Simulation summary

PBE+rVV10L run on tin dioxide (P-3m1, No. 164), two-dimensional (2D) nanosheet, 1L finished: calculated smallest direct gap = 3.146 eV; vs experiment: bulk SnO2 (tetragonal, P42/mnm): band gap = 3.6 eV
r²SCAN+rVV10 run on BiSb3Se2Te4 (P1), neutral Bi-on-Sb antisite (site 2 of 3), 30-atom cell, from the pure elements (remark: doubtful: it includes the strain energy of another functional's geometry) finished: defect formation energy = -0.29 eV
PBE run on S2Se2VW (P3m1, No. 156), neutral W vacancy, vs. pure elements, 24 atoms/cell (remark: doubtful: it includes the strain energy of another functional's geometry) finished: defect formation energy = 5.01 eV
PBE run on GeSiW (I4mm, No. 107) finished: density of states within about 0.2 eV of the Fermi level = 0.175 states/eV per atom, mean Fermi velocity = 4.776 10⁵ m/s, shear modulus (Hill average) = 154.8 GPa, Young's modulus (Hill average) = 367.1 GPa, elastic constant C11 = 358.7 GPa, elastic constant C12 = 123.7 GPa
LDA run on AgBiCl2O (Cmcm, No. 63), two-dimensional (2D) nanosheet, 1L finished: hole mass (harmonic mean over directions) = 1.173 m_e
r2SCAN run on Pd2GeSi (Pmc21), (010) surface, 18.8 Å film finished: surface energy = 1.62 J/m2
PBEsol run on Bi2O6PbTi (R3, No. 146), neutral Bi vacancy (site 2 of 2), 30 atoms/cell finished: mean outward shift of the defect site's first shell of neighbours = 0.282 Å, largest shift of a host atom = 0.461 Å
r²SCAN+D4 run on HgZnSeTe (P3m1), (11-20) surface, 8.5 Å film finished: electron affinity = 3.96 eV
LDA (VWN) run on B32 CdLi finished: density of states within about 0.2 eV of the Fermi level = 0.327 states/eV per atom, mean Fermi velocity = 10.32 10⁵ m/s
PBEsol run on rock-salt tin monophosphide, Cd replacing Sn, sublattice concentration 1/16 finished: substitution energy = 0.24 eV
PBE run on CuY, film with its surfaces parallel to the (110) planes, roughly 7 Å in thickness, outermost Y sites occupied by Zr finished: density of states within about 0.2 eV of the Fermi level = 1.263 states/eV per atom, spin polarisation near the Fermi level = 21.60 %, largest spin moment on one atom = 0.303 μB
rigid-ion Morse (force field) run on ordered Sr0.25Ca0.75O (R-3m, No. 166) finished: shear modulus (Hill average) = 58.51 GPa, Young's modulus (Hill average) = 148.5 GPa, elastic constant C11 = 179.5 GPa, elastic constant C12 = 60.34 GPa, elastic constant C13 = 79.86 GPa, elastic constant C33 = 163.2 GPa
GFN1-xTB (tight binding) run on GeSi10Sn (Cm, No. 8) finished: bulk modulus = 82 GPa
MACE-MPA-0 (machine-learned potential) run on zinc silicon nitride (R3m, No. 160), (11-20) slab, film thickness 7.6 Å finished: surface energy = 0.99 J/m2
PBE run on RuIrSi4 (P4/mmm) finished: lattice constant a = 3.922 Å, lattice constant c = 6.011 Å
r2SCAN run on 2H-niobium disulfide, two-dimensional (2D) nanosheet, 1L finished: calculated band gap = 0.00 eV; vs experiment: bulk NbS2 (P63/mmc): band gap = 0 eV (a metal, no gap)
PBEsol run on GaIn5Sb6 (Pm, No. 6), Sn replacing In (site 5 of 5), 10% Sn doping finished: lattice constant a = 7.944 Å, lattice constant b = 4.583 Å, lattice constant c = 11.20 Å, mean distance from the doped site to its 4 nearest neighbours = 2.880 Å, change in volume per atom = 0.972 %
r2SCAN run on N3NbTi2 (I4/mmm, No. 139), W replacing Nb, sublattice concentration 1/5 finished: lattice constant a = 3.041 Å, lattice constant c = 12.88 Å, mean distance from the doped site to its 6 nearest neighbours = 2.151 Å, change in volume per atom = -0.527 %
PBE run on ordered Cu2Sb0.5As0.5 (P4mm, No. 99) finished: lattice constant a = 3.934 Å, lattice constant c = 6.036 Å
HSE06@PBE run on LiAgTe (F-43m) finished: calculated smallest direct gap = 1.638 eV
PBE run on Ir3Ni (Pm-3m, No. 221) finished: density = 19.09 g/cm³, mean distance to the nearest neighbour = 2.693 Å, lattice constant a = 3.809 Å, mean distance from Ir to its 12 nearest neighbours = 2.693 Å, mean distance from Ni to its 12 nearest neighbours = 2.693 Å
r2SCAN run on β-tin silicon, (001) slab, film thickness 12.4 Å (remark: doubtful) finished: density of states within about 0.2 eV of the Fermi level = 0.390 states/eV per atom
PBEsol run on PbCdTe2 (R-3m), (11-20) surface, 6.6 Å film finished: mean distance to the nearest neighbour = 2.916 Å, distance between the film's outermost nuclei = 4.570 Å, shortest distance between two atoms = 2.799 Å
PBE run on N2NbZr (P-6m2, No. 187), (11-20) slab, film thickness 4.6 Å finished: surface energy = 2.29 J/m2